Calculated properties

We ran DFT-r2SCAN on intermetallic VMnCo₃Sn (#164) and found that its density is 8.64 g cm⁻³, its energy relative to competing phases is 21 meV/atom, its cohesive energy is 4.36 eV/atom and its density of states at the Fermi energy is 0.42 per eV per atom.

When zircon-type scandium vanadate (#141) is calculated with DFT-HSE06, the theoretical band gap is 4.17 eV. Measurements on ScVO4 (I41/amd) find an optical gap of 3.49 eV (77 K, lowest band of the luminescence excitation spectrum).

When Cd₃S₂Br₂ (#166) is calculated with HSE06+D3, the cell volume per atom is 22.9 A^3/atom.

When strontium peroxide (#139) is calculated with DFT-r2SCAN, the cell volume per atom is 13.9 A^3/atom. In the lab, it shows a volume of 13.76 Å³/atom (diffraction).